Simulation summary

In4GeBi2S (I-42m); r²SCAN+D3(BJ)-ATM; V/N: 32.6 Å³/atom
Sc6AlN7 (Immm), (001)-plane biaxial strain: -1.6%; GGA-PBEsol; ΔE vs. the undeformed cell: 8.837 meV/atom; average in-plane stress (σ_xx + σ_yy)/2 (tensile > 0): -8.395 GPa
Hf2Ti3NbN6 (P-6m2); PET-OMAD-S (machine-learned potential); ΔE_f: -1.77 eV per atom
Sc2GeTe (R3m); PET-OMat-S (machine-learned potential); ΔE_f: -0.97 eV per atom
CsGaCdBr6 (P312); HSE; calculated band-gap energy: 3.71 eV
Ba3Al2 (P-3m1); PET-OMAD-S (machine-learned potential); V/N: 40.0 Å³/atom
SrMgCu2Hg2 (P-3m1); r²SCAN+SOC; ΔE_f: -0.28 eV per atom
GeSiC2 (P-4m2), (001)-plane biaxial strain: +3%; GFN1-xTB (tight binding); ΔE vs. the undeformed cell: 20.16 meV/atom; average in-plane stress (σ_xx + σ_yy)/2 (tensile > 0): 8.899 GPa
Cs3NaTe (Pm-3m); r²SCAN; electron band mass: 0.32 m_0
Ca2Pd2Cd (Immm); HSE; ΔE_f: -0.74 eV per atom
Sr2Br3Cl (P-4m2); r²SCAN; bulk modulus B: 32 GPa
MgAgGaTe3 (Cm); HSE03; frequency of the lowest Γ-point optical mode (negative values denote imaginary frequencies): 34.85 1/cm
Ti4AuSnC2 (P-6m2), with the lattice vectors of V4AuSnC2; GGA-PBEsol; intrinsic resistivity at 300 K: 32.5 μΩ cm
delafossite silver aluminate (R-3m), (10-10)-plane biaxial strain: +1.6%; B1WC; calculated band-gap energy: 2.68 eV [expt.: unstrained AgAlO2 (R-3m): optical gap 3.6 eV (powder, diffuse reflectance)]
Ba2Rh (Fm-3m), with the lattice vectors of Sr2Rh; optB88-vdW; DOS near E_F (about ±0.2 eV): 0.650 states/eV per atom; avg. Fermi velocity v_F: 5.271 10⁵ m/s
beta-MoB (Cmcm), +3.6% biaxial strain in the (100) plane, other dimensions held; revTPSS; DOS near E_F (about ±0.2 eV): 0.495 states/eV per atom; avg. Fermi velocity v_F: 5.496 10⁵ m/s; ΔE vs. the undeformed cell: 58.60 meV/atom; average in-plane stress (σ_xx + σ_yy)/2 (tensile > 0): 23.59 GPa